Calculated properties

When Cu2RbF5 in #15 (element: Cu) is calculated with r2SCAN+U (U by linear response), the energy gap at the r²SCAN+U level with its own on-site U and no intersite V is 4.90 eV.
We ran DFT (PBE) on Fe2U3Si7 in #65 and found that its ΔE_f is -0.45 eV per atom.
In experiments on GaAgSeS (alloy, I-42d), the band gap is 2.33 eV (nanostructure, UV-vis absorption edge extrapolation). We ran DFT (PBE) on GaAgSeS in #14 and found that its computed lowest direct bandgap is 0.39 eV.
When Rb2MnTiCl6 in C2/m is calculated with hybrid DFT (HSE06), the net magnetization is 0.00 μ_B/atom.
Experimentally, TiO2 (P42/mnm) has a volume of 10.41 Å³/atom (diffraction). When TiO2 in P-31m is calculated with r2SCANh, the mean atomic volume is 10.1 Å³ per atom.
We ran DFT (r2SCAN) on rubidium aluminum molybdate in #147 and found that its mean atomic volume is 16.6 Å³ per atom.
Experimentally, GaY (Cmcm) has a volume of 23.79 Å³/atom (diffraction). We ran DFT (r2SCAN) on GaY in #141 and found that its mean atomic volume is 23.8 Å³ per atom.
When KTaP2O8 in #147 is calculated with DFT (r2SCAN), the ρ is 3.78 g cm⁻³, the decomposition energy (negative if stable) is -2 meV atom⁻¹ and the atomisation energy per atom is 5.85 eV per atom.